Computed values

Within PET-MAD-S 1.6 (machine-learned potential), ordered HgS0.5Se0.5 (No. 166) is found to have a cell volume per atom of 23 Å3/atom. CsCl-type RuAl (-3% uniaxial strain along [111]) was studied in DFT (PBEsol), where its mean density of states in a window of roughly ±0.2 eV centred on EF equals 0.754 states/eV per atom, its average vF equals 5.775 10⁵ m/s, its E_strained − E_unstrained equals 14.36 meV/atom and its uniaxial stress σ (positive in tension) equals -12.00 GPa. Cd4GeSiO8 (No. 156) was studied in DFT (PBEsol), where its calculated lowest direct bandgap equals 1.024 eV. Pb2IrMnY2 (No. 115) was studied in PET-OMat-S (machine-learned potential), where its lowest zone-center optical phonon frequency (negative if imaginary) equals 28.35 cm-1. In the lab, unstrained BaZnO2 (P3121) shows a volume of 17.00 Å³/atom (diffraction). BaZnO2 (P3121) (-0.75% biaxial strain in the (0001) plane) was studied in rigid-ion Morse (force field), where its cell volume per atom equals 17 Å3/atom. In experiments on unstrained GaInS3 (P61), the band gap is 2.73 eV (imaging spectroscopic ellipsometry). GaInS3 (No. 148) (-0.75% uniaxial strain along [0001]) was studied in r²SCAN+D3(BJ), where its calculated lowest direct bandgap equals 1.380 eV. Within DFT (PBEsol), BaSrTi2O6 (Imm2) is found to have a lattice parameter a of 5.595 Å, a b-axis lattice constant of 7.864 Å, a length of lattice vector c of 5.609 Å, a ρ of 5.607 g/cm³ and a ⟨dNN⟩ of 2.068 Å. Within GLLB-SC, BaFCl (No. 129) (on the lattice of PbFCl) is found to have a calculated energy gap of 8.7 eV. AlGa2ScO6 (No. 146) was studied in DFT (PBE) (remark: doubtful), where its hole effective mass mh* harmonically averaged over directions equals 1.964 m_0. Within DFT (PBEsol), wurtzite cadmium(II) selenide (+0.8% biaxial strain in the (11-20) plane) is found to have a relative change in the (11-20) interplanar spacing of -0.886 %. Within r²SCAN+rVV10, AlW6SiC4 (No. 187) (remark: doubtful: it includes the strain energy of another functional's geometry) is found to have a formation energy per atom of 0.2 eV/atom. In the lab, unstrained LaAlO3 (phase not stated) shows a static permittivity of 23. LaAlO3 (lanthanum aluminum oxide) (No. 140) (+3% biaxial strain in the (001) plane) was studied in DFT (PBE), where its total (electronic + ionic) dielectric constant equals 42. Within DFT (PBEsol), Ir2NiGe2Si (P3m1) is found to have a formation energy per atom of -0.2 eV/atom. Si8C7Ge (No. 156) was studied in r2SCAN meta-GGA (remark: doubtful: it includes the strain energy of another functional's geometry), where its formation energy per atom equals -0.2 eV/atom. Within DFT-LDA, PtAgPb (Imma) (+2.25% shear strain between [010] and [100]) is found to have a mean density of states in a window of roughly ±0.2 eV centred on EF of 0.644 states/eV per atom, an E_strained − E_unstrained of 0.578 meV/atom and a shear stress component of 0.420 GPa. Within PET-OMat-S (machine-learned potential), BiLaNaI (No. 123) is found to have a lowest zone-center optical phonon frequency (negative if imaginary) of 32.49 cm-1.